Simulation summary

We ran r²SCAN on ZrMn2 (P63/mmc) and found that its bulk modulus B_0 is 85 GPa. In the lab, it shows a bulk modulus of 150 GPa (powder, high-pressure X-ray diffraction).
When Ag2 Cd1 Se2 Si1 Te2 (C2) is calculated with the study of doping limits (r2SCAN+rVV10, against HSE06's band edges), the n-type dopability limit below the conduction-band minimum (CBM) is 0.59 eV and the Fermi-level limit for hole doping, measured upward from the top of the valence band is 0.32 eV.
When MgGa2GeN4 (I-42m) is calculated with r²SCAN, the modulus of elasticity in shear is 101 GPa and the tensile modulus is 254 GPa.
We ran the study of adsorption in HSE06 (starting from r2SCAN's structures) on B2 PdCu(110) surface and found that its DFT-HSE06 adsorption energy of atomic hydrogen is -0.65 eV, its adsorption energy E_ads of CO calculated with the HSE06 hybrid functional is -1.636 eV and its difference in adsorption energy (H minus CO) at the HSE06 level is 0.99 eV.
We ran r²SCAN on Ga3 Hf10 Sb3 (P-62m) and found that its modulus of elasticity in shear is 62 GPa and its tensile modulus is 159 GPa.
We ran HSE on Ba2 Mg1 O8 P2 (P2_1/c) and found that its computed direct band gap is 6.52 eV.
When LiTa11Si24 (C2) is calculated with r²SCAN, the bulk modulus B_0 is 183 GPa.
When CuZn16Sn15Sb16As16 (P1) is calculated with r2SCAN+rVV10, the mass density is 5.69 g/cm3, the formation energy ΔE_cp relative to the most competing phases is 34 meV per atom, the cohesive energy is 2.89 eV/atom and the total DOS at the Fermi energy is 0.18 per eV per atom.
When nickel tungstate(11-1) surface (P2/c) is calculated with r2SCAN+U, the surface energy σ is 0.92 J/m^2.
When Ga1 Ni2 Sb1 Zr2 (R3m) is calculated with r2SCAN+rVV10, the E_f is -0.80 eV/atom.
We ran r2SCAN+rVV10 on Sr2LuBiO6 (P21/c) and found that its particle elongation (Gibbs–Wulff construction) is 1.02, its flatness of the Wulff polyhedron is 1.03, its Wulff area ratio A_{hkl}/A_total for the dominant form is 25 %, its weighted surface energy γ̄ (Wulff shape) is 1.42 J/m^2, its ΔE_f (5 nm particle) is -2.583 eV/atom and its degree of sphericity of the equilibrium crystal habit is 0.94.
We ran r2SCAN+rVV10 on Al2 O1 Y4 (I4/mmm) and found that its modulus of elasticity in shear is 41 GPa and its tensile modulus is 103 GPa.
When α-zirconium(11-22) surface is calculated with r²SCAN, the work function is 3.54 eV. In the lab, Zr (P63/mmc) shows a work function of 4.21 eV (polycrystal, thermionic).
We ran r²SCAN on an interstitial oxygen atom (O_i) in Hf3 N1 Zr1 (Cm) and found that its binding energy E_b of one inserted O atom is 5.73 eV, its ΔV_rel(O_i) is -0.2 Å3 and its net spin moment change of the simulation cell after inserting one oxygen atom is 0.00 μB.
When B1 C1 Co1 Zr1(110) surface (P4/nmm) is calculated with r²SCAN, the surface energy σ is 2.10 J/m^2.
When Mg7 Tl5 (Cmmm) is calculated with r²SCAN, the net magnetic moment μ is 0.00 μ_B/atom.
When As1 Cu1 Mg1 (Pnma) is calculated with GGA-PBEsol, the net magnetic moment μ is 0.00 μ_B/atom.
We ran r2SCAN+rVV10 on Au1 Cu16 Hg8 S8 Si7 Te24(100) surface (P1) and found that its surface energy σ is 0.45 J/m^2.
We ran r²SCAN on C1 N1 Zr4 (Imma) and found that its bulk modulus B_0 is 139 GPa.
When a neutral manganese vacancy (V_Mn) in Ba1 F7 Ga1 Mn1 (C2/c) (Mn-rich limit) is calculated with r2SCAN+U, the defect formation energy is 5.23 eV.
When Au1 Se2 (P2_1/m) is calculated with r2SCAN+rVV10, the bulk modulus B_0 is 38 GPa.
When the (100) surface of Sc5Ga3 (I4/mcm) is calculated with r2SCAN+rVV10, the work function is 3.47 eV.
We ran RPA, on RPBE's structures on Nb1 P1 V2(001) surface (Cmcm) and found that its ΔE_ads of CO at the RPA level is -3.45 eV.
We ran r2SCAN+rVV10 on Ca1 I6 K4 (R-3c) and found that its bulk modulus B_0 is 14 GPa.